Simulation summary

Formula & Space group & System & Theory & Mean atomic volume [A^3/atom] & lab value \\
\hline
niobium(II) oxide & Pm-3m & -1% uniaxial strain parallel to [111] & PET-MAD-S 1.6 (machine-learned potential) & 12.6 & unstrained NbO (Pm-3m): volume 12.44 Å³/atom (diffraction) \\
TaNbAsP & Pmm2 & -1% (001) biaxial strain & GGA-PBEsol & 16.1 & - \\
BaTiSe3 & P4mm & - & SOGGA & 24.6 & - \\
TaNb3C2P2 & P3m1 & - & r²SCAN & 13.6 & - \\